Computed values

* MnRu2CoGe2 (space group P3m1): LAK electronic DOS in a window of about ±0.2 eV centered on the Fermi energy 0.404 states/eV per atom, spin polarisation in the vicinity of the Fermi level 34.43 %, highest spin moment of any atom 3.568 μ_B
* TaRuP2 (space group Pmm2), on the lattice of TaNbP2: DFT-PBEsol (remark: doubtful) average Fermi velocity 3.289 10⁵ m/s
* monoclinic NbWV2O8 (space group P2/m), -0.75% uniaxial strain along [100]: MACE-MPA-0 (machine-learned potential) (remark: doubtful: it relaxed to a cell whose proportions differ from the given one's by over 8%) volume per atom 11.6 Å3/atom
* orthorhombic ordered SrZr0.5Ti0.5O3 (space group Amm2): DFT-r2SCAN E_form -3.49 eV per atom
* TiO2 (anatase), -1.2% biaxial strain in the (001) plane: DFT-PBE volume per atom 11.6 Å3/atom; vs experimental value: unstrained TiO2 (I41/amd): volume 11.37 Å³/atom (298 K, diffraction)
* hexagonal BiTe (space group P6_3/mmc), started as wurtzite: HSEsol theoretical band-gap energy 0.00 eV
* SrCu2B2O6 (space group I4/mcm), +3% biaxial strain in the (100) plane: PET-OMat-S+D3(BJ) (machine-learned potential) (remark: not the ground state) volume per atom 12.9 Å3/atom; vs experimental value: unstrained SrCu2B2O6 (I4/mcm): volume 12.25 Å³/atom (diffraction)
* monoclinic Sn4PbGe3 (space group Pm), +2.25% shear strain between [010] and [001]: DFT-PBEsol theoretical band-gap energy 0.00 eV
* orthorhombic ordered Sc0.75In0.25N (space group Cmmm), +1.2% biaxial strain in the (001) plane: PET-OMat-S (machine-learned potential) elastic strain energy 4.146 meV per atom, average in-plane stress (σ_xx + σ_yy)/2 (tensile > 0) 4.659 GPa
* cubic CuAl2Se4 (space group Fd-3m): DFT-PBEsol (remark: doubtful) electronic DOS in a window of about ±0.4 eV centered on the Fermi energy 0.474 states/eV per atom
* wurtzite-derived orthorhombic ZnSnN2 (space group Pna2_1): DFT (LDA) E − E(Ima2) -466.6 meV per atom
* hexagonal TaNbVN3 (space group P-6m2), P-6m2 order with 14% unlike pairs: LAK (remark: doubtful: it includes the strain energy of another functional's geometry) E_form -1.22 eV per atom
* trigonal ordered In0.5Ga0.5AlS3 (space group P-3m1): DFT-PBEsol m_e* 0.44 mₑ
* NbRuCoAl (space group P4mm): DFT-PBE volume per atom 14.1 Å3/atom
* Ca3Al2N4 (space group C2/c), +2% uniaxial strain along [001]: DFT-PBEsol theoretical lowest direct band-gap energy E_dir 2.570 eV
* Sb2Te3, sheet: PET-OMAD-S (machine-learned potential) mean 2D Young's modulus 40.32 N/m